Simulation summary

With GGA-PBEsol, we obtain for the vanadium oxide V2O5 in C2/m, monoclinic (in the unit cell of Ta2O5) (remark: doubtful: it relaxed to a cell whose proportions differ from the given one's by over 8%) a lowest optical phonon at the zone centre (negative if imaginary) of -140.0 cm⁻¹. Calculations on ordered Ga0.75Al0.25Sb in P-4m2, tetragonal with PET-MAD-S 1.6 (machine-learned potential) yield a volume of 29 Å³ per atom. With GGA-PBEsol, we obtain for Au5Cu3Sn8 in P2/m a density of states within about 0.4 eV of the Fermi level of 0.349 states/eV per atom. Calculations on the zirconium niobium nitride Zr2NbN3 in Cmcm, orthorhombic with GGA-PBEsol yield a density of states within about 0.4 eV of the Fermi level of 0.404 states/eV per atom. Calculations on MnFeCo in I4mm with GGA-PBE (remark: doubtful) yield a theoretical band gap of 0.0 eV. Calculations on CoPdAgIn intermetallic in F-43m, cubic (at 4 GPa) with GGA-PBEsol yield a lattice constant a of 6.223 Å, a density of 10.69 g/cm³, a mean distance to the nearest neighbour of 2.695 Å and a mean distance from the Co site to its 8 nearest neighbours of 2.695 Å. With GGA-PBEsol, we obtain for AsSb in P4/mmm, tetragonal a density of states within about 0.2 eV of the Fermi level of 0.469 states/eV per atom. Calculations on ZrSi5C4Ge2 in P3m1, trigonal with GGA-PBEsol yield a volume of 14 Å³ per atom. With PET-OMat-S (machine-learned potential), we obtain for the manganese zinc telluride MnZn2Te3 in Cm, monoclinic (uniaxial strain ε = +1.6% along [100]) a volume of 30 Å³ per atom. With GGA-PBE, we obtain for the copper aluminum antimonide Cu2AlSb in Pmn2_1, orthorhombic (uniaxial ε_[001] = +3%, ε⊥ = 0) a density of states within about 0.2 eV of the Fermi level of 0.338 states/eV per atom, an energy relative to the unstrained cell of 6.929 meV/atom and a uniaxial stress, positive in tension of 4.271 GPa. Calculations on Al3SbAs2 in P3m1 with PBEsol+D3 yield a volume of 25 Å³ per atom. With LDA, we obtain for ZnCdNCl in P3m1, trigonal a volume of 19 Å³ per atom. With GGA-PBE, we obtain for Ni4Sc3Ge2Si2 in Immm, orthorhombic a magnetic moment of 0.0 μB per atom. With GGA-PBE, we obtain for Y2TaNbO8 in C2 (+2% biaxial strain in the (001) plane, other dimensions held) a theoretical smallest direct gap of 3.953 eV. Calculations on YSeH in P-6m2, hexagonal (+0.5% biaxial strain parallel to (0001)) with GGA-PBE yield a theoretical smallest direct gap of 1.893 eV. With revPBE+D3(BJ), we obtain for the magnesium tin sulfide MgSnS2 in P4/mmm, tetragonal a volume of 21 Å³ per atom. Calculations on ordered In0.6Al0.4As0.8P0.2 in R3m, rhombohedral with MACE-MPA-0 (machine-learned potential) yield an elastic constant C44 of 21.40 GPa. Calculations on wurtzite GaSb with GGA-PBEsol (remark: without LO-TO splitting) yield a highest zone-center phonon of 222 cm⁻¹. As measured, GaSb (F-43m) has a highest zone-centre phonon of 226 cm⁻¹ (by Raman scattering, on a bulk sample). With SevenNet-0 (machine-learned potential), we obtain for PbGeSi2O8 in C2 (remark: without LO-TO splitting) a highest zone-center phonon of 1017 cm⁻¹. Calculations on ordered Sc0.5Al0.5N in R-3m, rhombohedral (+1% biaxial strain parallel to (10-10)) with GGA-PBE yield a hole mass (harmonic mean over directions) of 0.489 m_e. Calculations on TiSnS4 in Imma (+1% uniaxial strain along [010], other dimensions held) with GGA-PBE yield an energy relative to the unstrained cell of 0.377 meV/atom and a uniaxial stress, positive in tension of 0.691 GPa. Calculations on rock-salt CoO in Fm-3m with GGA-PBEsol (remark: not the ground state; without LO-TO splitting) yield a highest zone-center phonon of 189 cm⁻¹. Measurements on it find a highest zone-centre phonon of 336 cm⁻¹ (at room temperature, by infrared reflectivity, on a single crystal). Calculations on HgBe2STe2 in P3m1 with GGA-PBE yield a bulk modulus of 50 GPa. Calculations on the silver silicide AgSi3 in P-6m2, hexagonal with GGA-PBEsol yield a volume of 15 Å³ per atom. With GGA-PBE, we obtain for the tantalum tungsten molybdenum silicide TaWMo2Si8 in Cmm2, orthorhombic (at 6 GPa) a volume of 14 Å³ per atom. Calculations on SnTiGe2O8 in Cmmm, orthorhombic with SevenNet-0 (machine-learned potential) (remark: without LO-TO splitting) yield a highest zone-center phonon of 767 cm⁻¹. With GGA-PBE, we obtain for Au5Bi intermetallic in R32, rhombohedral (uniaxial strain ε = -0.8% along [1-100]) a volume of 20 Å³ per atom. Calculations on ZrV2Nb2N5 in Imm2 with LDA (remark: doubtful: it includes the strain energy of another functional's geometry) yield a formation energy of -1.7 eV per atom. With GGA-PBE, we obtain for ordered Si0.25Ge0.75O2 in Immm, orthorhombic (-1% biaxial strain parallel to (001)) a lattice constant a of 5.653 Å, a lattice constant b of 6.182 Å, a lattice constant c of 6.285 Å, a density of 5.655 g/cm³, a mean distance to the nearest neighbour of 1.833 Å and a shortest distance from O to its first shell of neighbours of 1.791 Å. With WC, we obtain for Pb2SSe in P4/nmm (+0.75% biaxial strain in the (001) plane) an electron effective mass of 0.13 electron masses. With MACE-MPA-0 (machine-learned potential), we obtain for the gallium chromium oxide GaCrO3 in R3c, rhombohedral a lowest optical phonon at the zone centre (negative if imaginary) of 168.1 cm⁻¹. Calculations on SbNbAs2F2 in P-6m2 with PBE+D3(BJ) yield a volume of 18 Å³ per atom.